DFT results

DD-r2SCANH run on trigonal zinc gallium sulfide (Zn₂Ga₂S₅) (P3̄m1) finished: computed smallest direct gap = 2.595 eV
r2SCAN+D3(BJ)-ATM+SOC run on MgYAu2Hg2 (P-3m1), on the lattice of MgYAu2Zn2 finished: density of states within about 0.2 eV of the Fermi level = 0.376 states/eV per atom
DFT (PBEsol) run on orthorhombic lead cadmium sulfide (Pb₂CdS₃) (Immm), (001) plane strained biaxially by +1.5% (remark: doubtful) finished: mean electronic relative permittivity = 14.30, long-wavelength refractive index (mean over directions) = 3.782
SCAN run on monoclinic calcium tin lead telluride (Ca₃Sn₂PbTe₆) (C2/m) finished: energy of mixing from CaSnTe2 and CaPbTe2 in the P4/mmm structure = 0.580 meV/atom
HSE06 hybrid DFT run on tetragonal Al₂BP₃ (I4̄m2) finished: computed band gap = 1.69 eV
HSE06 hybrid DFT run on monoclinic SrAsH (P2₁/m), (010) plane strained biaxially by +0.8% finished: lowest optical phonon at the zone centre (negative if imaginary) = 61.80 cm⁻¹
r2SCAN meta-GGA run on hexagonal Y₂NS (P6₃/mmc) finished: formation energy = -2.11 eV per atom
DFT (PBEsol) run on rhombohedral calcium lanthanum tantalum oxide (Ca₂LaTaO₆) (R3̄) finished: formation energy = -3.16 eV per atom
HSE06+D3(BJ) run on monoclinic BiAsSeTe₂ (P2/m) finished: formation energy = -0.16 eV per atom
MACE-MPA-0 (machine-learned potential) run on cubic titanium nickel silicide (TiNi₂Si) (Fm3̄m) finished: shear modulus (Hill average) = 31.09 GPa, Young's modulus (Hill average) = 88.33 GPa, elastic constant C11 = 196.2 GPa, elastic constant C12 = 179.0 GPa, elastic constant C44 = 67.91 GPa, Poisson's ratio (Hill average) = 0.420
DFT (PBEsol) run on Al5AsSb4 (Imm2) (remark: doubtful) finished: static dielectric constant = 13.2
PBEsol+DMFT run on monoclinic lithium scandium rhodium oxide (Li₂ScRhO₄) (P2/m) finished: computed band gap = 2.46 eV
r2SCAN meta-GGA run on tetragonal intermetallic Ta₂Hf₂Ru (I4/mmm) finished: lowest optical phonon at the zone centre (negative if imaginary) = 78.79 cm⁻¹
PET-OMAD-S (machine-learned potential) run on rhombohedral zinc mercury telluride (ZnHg₆Te₇) (R3m) (remark: without LO-TO splitting) finished: highest zone-center phonon = 179 cm⁻¹
MACE-MPA-0 (machine-learned potential) run on Y3GaN (Pm-3m) finished: longitudinal speed of sound in a polycrystal = 5.639 km/s, transverse speed of sound in a polycrystal = 3.390 km/s, elastic Debye temperature = 401.7 K
HLE16 run on rhombohedral cesium bismuth sulfide (CsBiS₂) (R3m) finished: electron effective mass = 0.38 electron masses
DFT (PBEsol) run on B3 zinc oxide finished: volume = 11.8 Å³ per atom; vs experiment: ZnO (P63mc): volume = 11.90 Å³/atom (293 K, diffraction)
DFT-LDA run on monoclinic ZnHfS₂O (Cc) finished: formation energy = -1.95 eV per atom
rVV10 run on rhombohedral aluminum zirconium nitride (Al₂ZrN₂) (R3̄m) finished: elastic constant C33 = 277.1 GPa, elastic constant C44 = 71.55 GPa, Poisson's ratio (Hill average) = 0.231
HSE06 hybrid DFT run on orthorhombic hafnium niobium tungsten phosphide (HfNb₂WP₄) (Pmm2) finished: volume = 15.8 Å³ per atom
HSE06 hybrid DFT run on orthorhombic intermetallic MgScCo₂Ni₂ (Imm2) finished: magnetic moment = 0.68 μB per atom
SG4 run on tetragonal BeCdGe₂Bi₄ (I4̄) finished: formation energy = 0.28 eV per atom
evGW0@r2SCAN run on rhombohedral Sn₃PtS₇Te (R3m) finished: computed smallest direct gap = 1.190 eV
SCAN run on cubic scandium zirconium fluoride (ScZrF₆) (Fm3̄m) (remark: doubtful: it includes the strain energy of another functional's geometry) finished: formation energy = -3.94 eV per atom